DFT results

| Compound | Space group | System | experiment | Method | Remark | Result |
|---|---|---|---|---|---|---|
| CuBr-IV | P4/nmm | +2.25% biaxial strain in the (001) plane, other dimensions held | unstrained CuBr (F-43m): highest zone-centre phonon 138 cm⁻¹ (single crystal, 80 K, Raman) | PBE+D3(BJ) | doubtful: a control may not isolate what it is meant to, or may not be quite as described; without LO-TO splitting | highest-frequency Γ mode without LO–TO splitting 162 cm-1 |
| Ta$_{2}$TiZrSi$_{2}$ | Amm2 | at 3 GPa | - | SCAN | - | near-Fermi-level density of states (DOS, window half-width ≈ 0.2 eV) 0.767 states/eV per atom |
| ZrSi$_{3}$O$_{8}$ | P3m1 | - | - | MACE-MPA-0+D3(BJ) (machine-learned potential) | - | ΔE$_{f}$ -2.93 eV atom⁻¹ |
| ZrSnO$_{3}$ | P4mm | - | - | DFT-PBEsol | - | harmonic average of the effective mass of holes over crystal directions 0.499 m_e |
| silicon carbide | P-6m2 | +2% uniaxial strain along [1-100], other dimensions held | - | r2SCAN+rVV10 | - | lowest zone-centre optic mode frequency (negative when imaginary) 60.23 cm-1 |
| WTi$_{3}$Si$_{8}$ | Amm2 | +2% uniaxial strain along [100], other dimensions held | - | DFT-PBE | - | calculated energy gap 0.00 eV |
| W$_{3}$MoS$_{6}$Se$_{2}$ | Cm | +0.8% uniaxial strain along [001] | - | GFN1-xTB (tight binding) | - | harmonic average of the effective mass of holes over crystal directions 1.243 m_e |
| Sr2ZnMoO6 | Fm-3m | -1% biaxial strain in the (110) plane | unstrained Sr2ZnMoO6 (I4/m): volume 12.46 Å³/atom (diffraction) | PET-MAD-S 1.6 (machine-learned potential) | - | mean atomic volume 12.3 Å3/atom |
| VTi$_{3}$O$_{8}$ | Cm | +2% biaxial strain in the (001) plane | - | DFT-PBEsol | - | highest spin magnetic moment among all atomic sites 0.657 μ_B; strain energy E$_{s}$ 9.863 meV/atom; mean in-plane stress σ$_{∥}$ (positive = tensile) 6.479 GPa |
| manganese telluride | Fm-3m | spins ferromagnetic | MnTe (hexagonal, P63/mmc): formation enthalpy -0.5659 eV/atom (298 K) | TPSS | doubtful: it includes the strain energy of another functional's geometry | ΔE$_{f}$ -0.04 eV atom⁻¹ |
| CdRb$_{2}$Se$_{2}$O$_{6}$ | R-3m | - | volume 17.07 Å³/atom (298 K, diffraction) | DFT-PBE | - | mean atomic volume 18.2 Å3/atom |
| Zn$_{3}$MgCa$_{2}$O$_{6}$ | R3 | - | - | DFT-PBE | - | conduction-band effective mass 0.26 m_e |
| Ga$_{9}$Co$_{3}$Sc$_{2}$ | Cmcm | - | - | DFT-PBE | - | lattice parameter along the a axis 12.57 Å; b lattice parameter 7.272 Å; c 9.238 Å |
| Rh$_{2}$LiAs | Fm-3m | at 6 GPa | - | DFT-r2SCAN | - | mean atomic volume 12.5 Å3/atom |
| lead metastannate | P4mm | - | PbSnO3 (Fd-3m): band gap 2.8 eV (powder, UV-vis diffuse reflectance) | PBE0 | - | calculated energy gap 3.63 eV |
| BaTiS3 | P63/mmc | - | a = 6.756, c = 5.798 Å (diffraction) | DFT-PBEsol | - | crystal density 4.281 g/cm^3; ⟨d$_{NN}$⟩ 2.591 Å; lattice parameter along the a axis 6.637 Å; c 5.722 Å; average nearest-neighbor distance at the 6-coordinate Ti site 2.410 Å |
| HfAl$_{2}$CaO$_{6}$ | P4/mmm | - | - | GW (G0W0 from PBE) | - | calculated energy gap 3.73 eV |
| LiAgCl$_{2}$ | R-3m | -1% uniaxial strain along [0001] | - | MACE-MPA-0+D3(BJ) (machine-learned potential) | - | mean atomic volume 18.5 Å3/atom |
| half-Heusler NiTiSi | - | - | - | PET-OMat-S (machine-learned potential) | without LO-TO splitting | highest-frequency Γ mode without LO–TO splitting 334 cm-1 |
| SiGe | I-4m2 | - | - | DFT-r2SCAN | - | near-Fermi-level density of states (DOS, window half-width ≈ 0.2 eV) 0.346 states/eV per atom; avg. Fermi velocity v$_{F}$ 13.52 10⁵ m/s |
| hafnium diselenide | - | two-dimensional crystal, +0.5% biaxial strain in its plane | - | r2SCAN+SOC | - | E$_{vac}$ − E$_{CBM}$ 5.46 eV |
| Pb2ZrSnO6 | P4/mmm | on the lattice of Ba2ZrSnO6 | - | revPBE | - | calculated energy gap 2.03 eV |
| spinel Ti$_{2}$MnO$_{4}$ | - | +1.5% uniaxial strain along [110], other dimensions held | - | DFT-PBEsol | - | near-Fermi-level density of states (DOS, window half-width ≈ 0.4 eV) 0.545 states/eV per atom; spin polarization ratio near the Fermi energy -33.38 %; highest spin magnetic moment among all atomic sites 3.627 μ_B; strain energy E$_{s}$ 1.896 meV/atom; uniaxial stress (tension positive) 3.801 GPa |
| TiSi$_{2}$O$_{6}$ | C222 | - | - | HSEsol | - | calculated energy gap 6.02 eV |